DFT results

Calculations on Ac4Cu3AgO4SeS3 (space group Cm, no. 8) with DFT-HSE06 yield a computed E_gap of 2.46 eV.
Calculations on TaWMo2 (space group Immm, no. 71) with DFT (LDA) yield a computed E_gap of 0.00 eV.
Calculations on the (001) surface of Ag2Se (space group Pnma) (13.8 Å film) with HISS yield a computed E_gap of 0.59 eV. In the lab, bulk Ag2Se (β) shows a band gap of 0.07 eV.
Calculations on the (0001) surface of Co2Ni2Cu3 (space group R-3m, no. 166) (14.3 Å slab) with DFT-PBEsol yield a computed E_gap of 0.00 eV.
With DFT-HSE06, we obtain for Ruddlesden-Popper barium orthostannate a computed E_gap of 4.43 eV.
Calculations on a two-dimensional (2D) nanosheet of Hf2SSe3 (space group Pmn21, no. 31) (2L) with HISS yield a computed E_gap of 1.59 eV. In experiments on bulk Hf2SSe3 (alloy, P-3m1), the band gap is 1.35 eV (300 K, optical absorption edge).
With MS-B86bl, we obtain for antiperovskite Ba3SnO a computed E_gap of 0.00 eV.
With SCAN+rVV10, we obtain for a (001)-oriented film of germanium oxide (approximately 10 Å thick, with Te on the outermost O sites) a computed E_gap of 1.65 eV.